First-principles data

formula; symmetry; observed; method; average volume per atom [Å3/atom]
rhombohedral Au₆MgZn₁₂; R3̄, #148; -; DFT-r2SCAN; 16
tetragonal AgAu₅Ga; P4/mmm, #123; -; DFT-r2SCAN; 18
hexagonal Mg₁₄TiZn; P6̄m2, #187; -; DFT-r2SCAN; 22
RbHBrCl; Cm; -; r2SCAN+rVV10; 32
Zr3NiPtCuAl3; P-6; -; DFT-r2SCAN; 17
monoclinic Ta₁₀W; C2/m, #12; -; DFT-r2SCAN; 18
orthorhombic Al₁₀Fe₂U; Cmcm, #63; -; DFT-r2SCAN; 15
monoclinic CuGe₅O₁₄Pb₃; C2/c, #15; -; DFT-r2SCAN; 14
monoclinic Mo₂NiP₃; C2/m, #12; -; DFT-r2SCAN; 14
Zr3TiSb4; R3; -; DFT-r2SCAN; 22
orthorhombic In₁₁Pd₆Y₅; Cmmm, #65; -; DFT-r2SCAN; 22
tetragonal Al₅Fe₂V; I4/mmm, #139; -; DFT-r2SCAN; 14
monoclinic PSSb₂Y₄; P2/m, #10; -; r2SCAN+rVV10; 26
tetragonal MgPd₄TiZn₂; P4/mmm, #123; -; DFT-r2SCAN; 15
cubic Co₇Ge₆Zr₄; Im3̄m, #229; -; DFT-r2SCAN; 14
La2In3Sn3; Pmmm; -; DFT-r2SCAN; 27
triclinic Mo₁₇O₄₇; P1, #1; -; r2SCAN+U; 14
Zr3Pt3As4; I-43d; -; DFT-r2SCAN; 19
RhPtIn2; P4/mmm; -; DFT-r2SCAN; 17
orthorhombic cerium pentaphosphate (CeP₅O₁₄); Pmna, #53; volume = 13.10 Å³/atom (293 K, diffraction); r2SCAN+U; 13
RuZn; P4/nmm; -; DFT-r2SCAN; 14
orthorhombic Li₄O₄Po; Cmcm, #63; -; DFT-r2SCAN; 11
trigonal Br₉Cd₂Rb₃Sr; P3̄m1, #164; -; r2SCAN+rVV10; 35
triclinic H₂I₄Pd; P1̄, #2; -; r2SCAN+rVV10; 30